First-principles data

* Rh2VGe [I4/mmm]: DFT-r2SCAN energy of formation -0.54 eV/atom
* BaInSn [Imm2]: DFT-r2SCAN calculated band gap 0.00 eV
* YAlO$_3$ [Pmc2$_1$]: DFT-r2SCAN calculated band gap 3.98 eV
* GdPtAl [Pnma]: DFT-r2SCAN energy of formation -1.18 eV/atom
* BaAu2SiS4 [I222]: r²SCAN+rVV10 net moment 0.00 μB/atom
* La$_2$Mn$_2$SiO$_7$ [P$\bar{4}$2$_1$m]: DFT-r2SCAN energy of formation -2.99 eV/atom
* AlOsO$_4$ [P2/c]: DFT-r2SCAN net moment 0.00 μB/atom
* NaMnVO$_4$ [Pnma]: r²SCAN+U+rVV10 volume 12.2 Å³/atom; vs measured: volume 12.49 Å³/atom (293 K, diffraction)
* LaPtAl [P21/m]: DFT-r2SCAN energy of formation -1.11 eV/atom
* RbAu3S2 [Cmcm]: r²SCAN+rVV10 density 7.10 g/cm³, cohesive energy 3.50 eV/atom
* BaAl$_2$ [P6$_3$/mmc]: DFT-r2SCAN calculated band gap 0.00 eV
* Ba2CoO4 [C2/m]: r²SCAN+U calculated least direct gap 1.92 eV